Calculated properties

According to DFT-r2SCAN, CuKNa2O2 in I4mm, no. 107 has a V/N of 16.8 Å3/atom.
According to DFT-r2SCAN, zinc metasilicate (ZnSiO3) in Cm, no. 8 (remark: doubtful: it includes the strain energy of another functional's geometry) has a heat of formation of -2.21 eV atom⁻¹. As measured, ZnSiO3 (phase not stated) has a formation enthalpy of -1260 kJ/mol (298 K).
According to DFT (LDA), Pd2GeSi in P21 (+2.4% biaxial strain in the (001) plane, other dimensions held) has an electronic DOS in a window of about ±0.2 eV centered on the Fermi energy of 0.317 states/eV per atom.
At the DFT-PBE level, sulfur (S) in Pm-3m, no. 221 (+1% [111] uniaxial strain) (remark: doubtful: the k-mesh, or the interpolation on it, may be too coarse) shows a V/N of 17.1 Å3/atom. Experimentally, unstrained S (Fddd) has a volume of 25.78 Å³/atom (diffraction).
According to DFT (LDA), Sr2TiN2F2 in I4/mmm (at 10 GPa) (remark: doubtful: the gap is so narrow that the bands may be inverted) has an average electron effective mass of 0.09 m₀.
At the DFT-PBE level, Pt2Si3 in P63/mmc shows a lattice parameter a of 3.940 angstrom, a c-axis length of 12.10 angstrom, a ρ of 9.690 g/cm^3, an average nearest-neighbor distance of 2.478 angstrom, a shortest Pt–neighbor distance in the first coordination shell of 2.434 angstrom and a maximum distance from Pt to its first-shell neighbors of 2.733 angstrom. In experiments on Pt2Si3 (P63/mmc), a = 3.841, c = 11.924 Å (film, X-ray diffraction).
At the DFT-PBE level, CdGa4O8Zn in F-43m, no. 216 (+2.4% [110] uniaxial strain, lateral dimensions fixed) shows a calculated E_g (direct) of 1.916 eV.
At the DFT-PBEsol level, HgS2Zn in P3m1, no. 156 (P3m1-type order, 12% pairs of dissimilar atoms) shows a V/N of 22.2 Å3/atom.
At the SCAN level, LaMgO4Y in I4mm, no. 107 shows a heat of formation of -3.52 eV atom⁻¹.
According to PET-OMat-S (machine-learned potential), AuGaSTe in Pm, no. 6 has a V/N of 28.5 Å3/atom.
According to PET-OMat-S (machine-learned potential), BiCr2O6Tl in Pmm2, no. 25 has a shear modulus (VRH average) of 35.68 GPa, an E_VRH of 90.29 GPa, a Voigt-Reuss-Hill Poisson ratio ν_VRH of 0.265, an aggregate compressional wave velocity V_P of 3.859 km s⁻¹, an aggregate shear-wave velocity V_S of 2.182 km s⁻¹ and a Debye temperature from elastic constants of 302.8 K.
At the DFT-r2SCAN level, Ba3O9SrTa2 in P-3m1, no. 164 (under biaxial strain of +1.6% in the (11-20) plane) shows an average electron effective mass of 0.68 m₀.